DFT results

(1 0 0) tetragonal ZrLi surface (space group P4/nmm), 4.5 Å thick film
functional: PET-OMAD-S (machine-learned potential)
surface energy: 1.28 J/m²

TiTaGe2Si2 (space group C2), (100) surface, 4.2 Å film
functional: PBE
work function: 4.45 eV

(1 0 0) orthorhombic InGaS$_2$ surface (space group Pmn2$_1$), 9.4 Å thick film
functional: PBEsol
mean distance to the nearest neighbour: 2.331 Å
distance between the film's outermost nuclei: 8.126 Å
shortest distance between two atoms: 2.173 Å

rhombohedral Mn$_3$BiO$_8$ (space group R$\bar{3}$m), carbon-for-oxygen substitution ($\mathrm{C_{O}}$) (next to 3 Mn), 1/16 substitution
functional: PBE
lattice constant a: 5.729 Å
lattice constant c: 16.55 Å
mean distance from the doped site to its 3 nearest neighbours: 1.877 Å
change in volume per atom: 0.035 %

gadolinium oxide, (0001)-oriented film, thickness of about 12 Å, with substitution of the outermost O by Se
functional: r2SCAN+D3(BJ)-ATM
net moment: 2.80 μB per atom

orthorhombic selenium (space group Pbam)
functional: PBEsol
lattice constant a: 4.058 Å
lattice constant b: 7.853 Å
lattice constant c: 2.778 Å
density: 5.927 g/cm³
measured: Se (phase not stated): density 4.79 g/cm³ (given as specific gravity)

rhombohedral indium(III) telluride (space group R$\bar{3}$m), two-dimensional structure, number of layers: 3
functional: PBEsol+D3(BJ)
density of states within about 0.2 eV of the Fermi level: 0.336 states/eV per atom

In3GaN4 (space group Cm), (010) surface, 3.4 Å film
functional: PBEsol+D3(BJ)
remark: doubtful: it includes the strain energy of another functional's geometry
surface energy: 1.54 J/m²

MgCrO4 (space group I41/amd), (110) surface, 7.0 Å film
functional: r²SCAN
remark: doubtful
surface energy: 0.71 J/m²

hexagonal close-packed nickel
functional: PBE
density of states within about 0.2 eV of the Fermi level: 1.881 states/eV per atom
mean Fermi velocity: 2.257 10⁵ m/s
spin polarisation near the Fermi level: -82.58 %
largest spin moment on one atom: 0.668 μB
measured: Ni (Fm-3m): ordered moment 0.62 μB (for Ni, neutron scattering)

orthorhombic SiGe (space group Imm2), neutral germanium-on-silicon antisite ($\mathrm{Ge_{Si}}$) (site 5 of 5), periodic cell with 30 atoms
functional: HSE03
calculated widest gap near the Fermi level: 0.767 eV
calculated gap between filled and empty levels: 0.767 eV
measured: Si0.5Ge0.5 (alloy, amorphous): optical gap 1.45 eV (film, hydrogenated a-Si,Ge:H, about 50 at.% Ge, glow discharge, Tauc plot)

YScGeSiO7 (space group P1, No. 1)
functional: r²SCAN
mean electron mass: 0.53 electron masses